When Li2O (space group Fm-3m) is calculated with DFT (PBEsol), the cell volume per atom is 8.0 Å3/atom. When it is measured, the volume is 8.23 Å³/atom (diffraction).